| formula | functional | volume [Å³ per atom] | experiment |
|---|---|---|---|
| α-SnS | r2SCAN+rVV10 | 25 | volume = 24.54 Å³/atom (diffraction) |